* monoclinic MnZnS2 (space group No. 8), biaxially strained by -0.75% in the (001) plane: PBEsol (remark: doubtful) hole effective mass (harmonic mean over directions) 1.387 m_0
* rhombohedral YGaN2 (space group No. 166): PBEsol (remark: without LO-TO splitting) ω_max(Γ) 585 cm⁻¹
* cubic Ni2MgSn (space group No. 225): SevenNet-l3i5 (machine-learned potential) average volume per atom 15 A^3/atom; vs experimental value: volume = 14.17 Å³/atom (diffraction)
* VW2MoSi8 (space group P2/m): PET-MAD-S 1.6 (machine-learned potential) K_0 194 GPa
* CrSBr (space group Pmmn): r2SCAN+rVV10 max. atomic spin moment m_s 3.015 μB; vs experimental value: ordered moment = 3.09 μB (orthorhombic FeOCl-type, for Cr, 1.8 K, neutron powder diffraction)
* BiSbSeTe2, 2D sheet: PBEsol frequency of the lowest Γ-point optical mode (negative values denote imaginary frequencies) 41.85 cm⁻¹
* VWN2 (space group R-3m), on the lattice of ZrWN2: PBEsol average distance from each atom to its closest neighbor 2.200 Å, mean distance between the vanadium site and the 6 closest atoms 2.191 Å
* PtGe (space group F-43m), at 4 GPa: PET-OMat-S (machine-learned potential) average volume per atom 22 A^3/atom; vs experimental value: PtGe (Pnma) at ambient pressure: volume = 16.14 Å³/atom (diffraction)
* calcite-type InBO3 (space group No. 167): MACE-MPA-0 (machine-learned potential) frequency of the lowest Γ-point optical mode (negative values denote imaginary frequencies) 146.9 cm⁻¹
* CoSi (space group Pnma): PET-OMat-S (machine-learned potential) average volume per atom 12 A^3/atom
* trigonal TiHf2CN2 (space group No. 164): PBEsol average volume per atom 11 A^3/atom
* 4H-SiC, initial symmetry P63mc, configuration 1: PBEsol (remark: doubtful: it includes the strain energy of another functional's geometry) relative energy vs. the P-6m2 polymorph -562.6 meV atom⁻¹
* monoclinic PtCo3Ge2Si2 (space group No. 6): PBEsol D(E) averaged from about 0.2 eV below to about 0.2 eV above E_F 0.417 states/eV per atom
* monoclinic Ag2HfWO6 (space group No. 5): PBE electron band mass 0.80 m_0
* tetragonal NaBiTe2 (space group No. 123): LAK (remark: doubtful: it includes the strain energy of another functional's geometry) E_form -0.4 eV atom⁻¹
* monoclinic Pt3NiGe2Si2 (space group No. 6): PET-OMat-S (machine-learned potential) average volume per atom 15 A^3/atom